[r2SCAN] Sn3CuRh4La2 in P-4m2, No. 115: volume = 20.9 Å³/atom
[r2SCAN+U] LaInMo2O8 in P-3m1: hole mass (in the ab plane) = 5.5 m_e, hole mass (along c) = 1.4 m_e
[r2SCAN] Rh5PdSe8 in F-43m, No. 216 (remark: elastically unstable): elastic constant (C11) = 105 GPa, elastic constant (C12) = 116 GPa, elastic constant (C44) = 28.4 GPa
[r2SCAN] In4Pd5Ba2 in Fmmm, No. 69: field gradient Vzz (Ba) = -5.63 ×10²¹ V/m², field gradient's asymmetry (Ba) = 0.98, quadrupole coupling size (Ba) = 32.1 MHz, highest NQR line (Ba) = 18.4 MHz, field gradient Vzz (In) = -13.4 ×10²¹ V/m², field gradient's asymmetry (In) = 0.37
[r2SCAN] PtSi in Cmcm: volume = 16.1 Å³/atom; vs measured: PtSi (Pnma): volume 14.79 Å³/atom (diffraction)
[r2SCAN+U] CrMg14CaO16 in Pmmm, No. 47: mean Bader charge (Ca) = 1.47 e, mean Bader charge (Mg) = 1.74 e, mean Bader charge (Cr) = 1.41 e, mean Bader charge (O) = -1.71 e
[r2SCAN] ScBiAg2Se4 in P2/m, No. 10: nearest neighbours (Sc–Se) = 2.77 Å, nearest neighbours (Ag–Se) = 2.81 Å, nearest neighbours (Bi–Se) = 2.91 Å
[r2SCAN] PdCo6Y12 in Im-3, No. 204: mean Bader basin volume (Y) = 19.9 Å³, mean Bader basin volume (Co) = 25.3 Å³, mean Bader basin volume (Pd) = 41.4 Å³